Simulation summary

crystal, space group, system, functional, calculated minimum vertical band gap [eV], experimental value
MgZn₃O₄, #121, -0.5% uniaxial strain parallel to [100], GW (G0W0@HSE06), 3.803, "Mg0.25Zn0.75O (alloy, wurtzite, P63mc): band gap 3.8 eV (film, 300 K, optical absorption)"
HfTiO4, I41md, +1.2% uniaxial strain along [001], DD-PBE0+SOC, 4.239, -